DFT results

PBE+D3(BJ) predicts that tetradymite-type Sb2SeTe2 (R-3m) (under uniaxial strain of +2.25% in the [11-20] direction, other dimensions fixed) (remark: without LO-TO splitting) has a highest Γ-point phonon frequency of 175 cm^-1. Experimentally, unstrained Sb2SeTe2 (rhombohedral tetradymite-type, R-3m) has a highest zone-centre phonon of 168 cm⁻¹ (300 K, polarised micro-Raman).

LDA predicts that PbZnSeTe (Pmm2) (remark: without LO-TO splitting) has a highest Γ-point phonon frequency of 217 cm^-1.

MACE-MPA-0 (machine-learned potential) gives Ti2W2C3N (Fmm2) (remark: without LO-TO splitting) a highest Γ-point phonon frequency of 619 cm^-1.

PET-OMat-S (machine-learned potential) predicts that Cr3Fe3Sn2 (P-6m2) (remark: without LO-TO splitting) has a highest Γ-point phonon frequency of 267 cm^-1.

PET-MAD-S 1.6 (machine-learned potential) gives KYPt2As2 (Pmm2) (remark: without LO-TO splitting) a highest Γ-point phonon frequency of 243 cm^-1.

PBE+D3(BJ) gives TiPtS2Se2 (P2/m) (remark: without LO-TO splitting) a highest Γ-point phonon frequency of 314 cm^-1.

LDA gives LiNiAl2 (Fm-3m) (P = 4 GPa) (remark: without LO-TO splitting) a highest Γ-point phonon frequency of 513 cm^-1.

optB88-vdW predicts that B2 TaMo (remark: without LO-TO splitting) has a highest Γ-point phonon frequency of 219 cm^-1.

PET-MAD-S 1.6+D3(BJ) (machine-learned potential) gives vacancy-ordered double perovskite rubidium hexaiodoplatinate(IV) (+1.5% biaxial strain parallel to (001)) (remark: without LO-TO splitting) a highest Γ-point phonon frequency of 186 cm^-1.

SevenNet-l3i5 (machine-learned potential) predicts that BaSi (Cmcm) (at 1 GPa) (remark: without LO-TO splitting) has a highest Γ-point phonon frequency of 266 cm^-1.

LDA gives ZrPCl (P3m1) (-1.2% biaxial strain in the (0001) plane) (remark: without LO-TO splitting) a highest Γ-point phonon frequency of 370 cm^-1.

MACE-MPA-0 (machine-learned potential) predicts that a sheet of HfSTe (+1% biaxial strain in its plane) (remark: without LO-TO splitting) has a highest Γ-point phonon frequency of 256 cm^-1.

PET-OMat-S (machine-learned potential) gives Co2PtNi (Pmmm) (remark: without LO-TO splitting) a highest Γ-point phonon frequency of 239 cm^-1.

PBEsol gives ThO2 (Fm-3m) (-2% biaxial strain in the (001) plane) (remark: without LO-TO splitting) a highest Γ-point phonon frequency of 483 cm^-1. In the lab, unstrained ThO2 (Fm-3m) shows a highest zone-centre phonon of 465.7 cm⁻¹ (Raman).

PET-OMAD-S (machine-learned potential) gives Ru4PbSi3 (R3) (remark: without LO-TO splitting) a highest Γ-point phonon frequency of 402 cm^-1.

PET-OMat-S (machine-learned potential) gives PbMgSSe (P4/mmm) (remark: without LO-TO splitting) a highest Γ-point phonon frequency of 147 cm^-1.